{"formula": "Pd7Se2", "sg": "P2_1/c, #14", "expt.": "volume = 15.46 Å³/atom (diffraction)", "xc": "PBE", "average volume per atom [A^3/atom]": 16}
{"formula": "Na3CuC4", "sg": "R-3m, #166", "xc": "r²SCAN", "average volume per atom [A^3/atom]": 18}
{"formula": "K3CrI3Cl2", "sg": "C2/c, #15", "xc": "r²SCAN+U+rVV10", "average volume per atom [A^3/atom]": 34}
{"formula": "BaVO3", "sg": "Pm-3m", "xc": "r²SCAN+U+rVV10", "average volume per atom [A^3/atom]": 12}